DFT-PBEsol run on ScMoN3 (Ama2), +4.5% biaxial strain in the (100) plane finished: energy relative to the unstrained cell = 25.87 meV/atom, mean in-plane stress, positive in tension = 5.804 GPa
DFT-PBEsol run on omega-phase Ti, -1.5% uniaxial strain along [0001] (remark: without LO-TO splitting) finished: top optical phonon = 227 cm-1
DFT-PBEsol run on RbAgH3 (I4/mmm, no. 139) finished: calculated smallest direct gap = 0.756 eV
HSEsol run on BaHfAs2O8 (C2/m, no. 12) finished: calculated band gap = 6.02 eV
DFT-r2SCAN run on Z-phase NbCrN (remark: without LO-TO splitting) finished: top optical phonon = 570 cm-1
PET-OMat-S (machine-learned potential) run on RuB2 (Pmmn) finished: lowest optical phonon at the zone centre (negative if imaginary) = 167.2 cm⁻¹
PET-MAD-S 1.6 (machine-learned potential) run on epsilon-Au3In finished: volume = 18.7 Å³/atom; vs expt.: volume = 17.98 Å³/atom (diffraction)
DD-RSH-CAM run on NaHgSbS4 (I-4, no. 82) finished: calculated smallest direct gap = 3.457 eV
DFT-PBEsol run on chalcopyrite AgInSe2 (I-42d), -4.5% uniaxial strain along [110], other dimensions held (remark: without LO-TO splitting) finished: top optical phonon = 218 cm-1; vs expt.: unstrained AgInSe2 (I-42d): highest zone-centre phonon = 219 cm⁻¹ (single crystal, polarised far-infrared reflectivity at room temperature)
DFT-r2SCAN run on NiAu (P4/nmm), at 6 GPa finished: change in volume = -3.403 %
HSE06+D3(BJ) run on TaPtS3Se (P3m1, no. 156) (remark: without LO-TO splitting) finished: top optical phonon = 378 cm-1
DFT-r2SCAN run on Hf4GaC2Se (P-6m2, no. 187) finished: volume = 16.0 Å³/atom
HSE12s run on Pb5SSe4 (C2/m, no. 12) finished: calculated smallest direct gap = 0.703 eV
DFT-HSE06 run on ZrSc7Bi4 (I-42m), on the lattice of ZrSc7Sb4 finished: calculated band gap = 0.00 eV
OFR2 run on PbZn3Te2Se2 (Cmm2, no. 35) finished: volume = 27.5 Å³/atom
DFT-PBEsol run on Cs2PbF2At2 (I4/mmm), at 1.5 GPa finished: static permittivity = 24.9